With GFN1-xTB (tight binding), we obtain for AlB5N6 (P3m1) a volume of 7 Å³/atom. Calculations on S2Sn3Te (#139) with r2SCAN+rVV10 yield a volume of 27 Å³/atom. Calculations on 4H-BaRuO3 (P63/mmc) (-1.5% biaxial strain in the (0001) plane) with PET-OMAD-S (machine-learned potential) yield a volume of 13 Å³/atom. Measurements on unstrained BaRuO3 (R-3m) find a volume of 13.78 Å³/atom (diffraction). With LAK, we obtain for thallium bismuth diselenide (TlBiSe2) (#166) (1.5 GPa) a volume of 31 Å³/atom. With GGA-PBEsol, we obtain for Sr2TiNbO6 (P4/mmm) a volume of 12 Å³/atom. Calculations on GeHf2Si3 (#5) with SevenNet-0 (machine-learned potential) yield a volume of 16 Å³/atom. With r²SCAN, we obtain for WMoAgAl5 (P4/mmm) (+1.2% biaxial strain in the (100) plane) a volume of 16 Å³/atom. Calculations on BaSSe (#9) with LDA yield a volume of 29 Å³/atom. With MS2, we obtain for rock-salt InN (Fm-3m) a volume of 13 Å³/atom. In the lab, InN (P63mc) shows a volume of 15.39 Å³/atom (diffraction). Calculations on cubic perovskite KMgF3 (Pm-3m) (+1.2% biaxial strain in the (001) plane) with GGA-PBE yield a volume of 13 Å³/atom. In experiments on unstrained KMgF3 (Pm-3m), the volume is 12.67 Å³/atom (diffraction). Calculations on BaO6SnSrTi (#25) with MACE-MPA-0 (machine-learned potential) yield a volume of 14 Å³/atom. With GFN1-xTB (tight binding), we obtain for GeN4Si2 (#6) (-2% (100) biaxial strain) a volume of 12 Å³/atom. Calculations on HfSSe (#6) (-0.5% (001) biaxial strain) with MACE-MPA-0+D3(BJ) (machine-learned potential) yield a volume of 22 Å³/atom. Calculations on wurtzite HgTe (P63mc) with LDA yield a volume of 34 Å³/atom. Experimentally, HgTe (F-43m) has a volume of 33.70 Å³/atom (diffraction). Calculations on lanthanum boride (LaB2) (#191) (+3% (11-20) biaxial strain) with optB88-vdW yield a volume of 14 Å³/atom. With revPBE, we obtain for Au (Fm-3m) a volume of 19 Å³/atom. When it is measured, the volume is 16.88 Å³/atom (293 K, diffraction). Calculations on InGaNAs (P3m1) with GGA-PBE yield a volume of 20 Å³/atom. Calculations on Bi6TeSe5 (P3m1) (+2% biaxial strain in the (0001) plane) with GFN1-xTB (tight binding) yield a volume of 28 Å³/atom. Calculations on As2Sb2Zn4Zr (#123) (+1.5% (001) biaxial strain) with r²SCAN yield a volume of 23 Å³/atom. Calculations on sodium manganese tin oxide (NaMnSn3O8) (#8) with PBE+U yield a volume of 14 Å³/atom. With PET-OMAD-S (machine-learned potential), we obtain for B7N6P (#119) a volume of 7 Å³/atom. With GGA-PBE, we obtain for intermetallic Ru2FeSn (#225) a volume of 15 Å³/atom. In experiments on Ru2FeSn (Fm-3m), the volume is 14.91 Å³/atom (diffraction). Calculations on Au2P2Si (#63) (4.5 GPa) with PET-OMAD-S (machine-learned potential) yield a volume of 18 Å³/atom. With GGA-PBEsol, we obtain for Co3Ag (Imm2) a volume of 12 Å³/atom. Calculations on rubidium calcium indium phosphide (RbCaInP2) (#115) with GGA-PBEsol yield a volume of 33 Å³/atom. With GGA-PBEsol, we obtain for hafnium zirconium titanium oxide (HfZr2TiO8) (#35) a volume of 12 Å³/atom. With SevenNet-l3i5 (machine-learned potential), we obtain for Hf2TiCN2 (P3m1) a volume of 11 Å³/atom. Calculations on lithium zinc tin sulfide (Li2ZnSnS4) (#121) (uniaxial strain ε = +0.75% along [100]) with GGA-PBE yield a volume of 22 Å³/atom. Calculations on Ga8S3Se5 (#8) with r2SCAN+D3(BJ) yield a volume of 23 Å³/atom. With PBE+U, we obtain for F2FeO6V3 (#38) a volume of 11 Å³/atom. Calculations on lithium copper zirconium antimonide (LiCuZr4Sb6) (#121) (uniaxial strain ε = -1% along [110]) with vdW-DF-cx yield a volume of 22 Å³/atom. Calculations on Cd3STe5Zn3 (#8) with Stillinger-Weber (force field) yield a volume of 29 Å³/atom.